With GW (G0W0@r²SCAN), we obtain for Pb7SnS8 [Fm-3m, #225] a calculated bandgap energy of 0.2 eV. Calculations on LiRuF6 [P312] (+3% biaxial strain in the (11-20) plane) with GW (G0W0@HSE06) yield a calculated bandgap energy of 6.0 eV. With TPSSh, we obtain for InAl5P6 [P3m1] a calculated bandgap energy of 2.0 eV. With DFT (r2SCAN), we obtain for aluminium arsenate [F-43m, #216] (remark: doubtful: two programs disagree under PBEsol) a calculated bandgap energy of 4.8 eV. Calculations on AlB2N3 [Cm, #8] (-3% axial strain in the [100] direction) with SCAN+rVV10 yield a calculated bandgap energy of 3.2 eV. Calculations on Ti3IrRhIn3 [P-6] with DFT-PBEsol yield a calculated bandgap energy of 0.0 eV. With hybrid DFT (HSE06), we obtain for tetragonal indium monotelluride a calculated bandgap energy of 0.3 eV. In the lab, it shows a band gap of 0.22 eV (polycrystal, optical absorption). With HSEsol, we obtain for wurtzite cadmium telluride [P6_3mc, #186] a calculated bandgap energy of 1.6 eV. In experiments on CdTe (wurtzite, P63mc), the band gap is 1.53 eV (nanostructure, micro-photoluminescence). With HISS+SOC, we obtain for InGaTe [P3m1] a calculated bandgap energy of 0.0 eV. With DFT-PBEsol, we obtain for LaBiScAlO6 [R3, #146] a calculated bandgap energy of 2.7 eV. Calculations on Mn4HgSTe4 [R3m, #160] (same cell size and shape as Mg4HgSTe4) with HSE12 yield a calculated bandgap energy of 1.2 eV. Calculations on Cd7S4TeSe2 [Cm, #8] with DFT (r2SCAN) yield a calculated bandgap energy of 0.8 eV. With DD-PBE0, we obtain for Li2H6SO3 [Amm2, #38] a calculated bandgap energy of 5.7 eV. Calculations on Au2As [Fm-3m, #225] with MS1 yield a calculated bandgap energy of 0.0 eV. Calculations on CoP2O6 [P-31m] with hybrid DFT (HSE06) (remark: not the ground state) yield a calculated bandgap energy of 4.8 eV. With optB88-vdW, we obtain for Ca2FeCo3Si2P2 [C2, #5] (-2.4% equibiaxial strain in (001)) a calculated bandgap energy of 0.0 eV.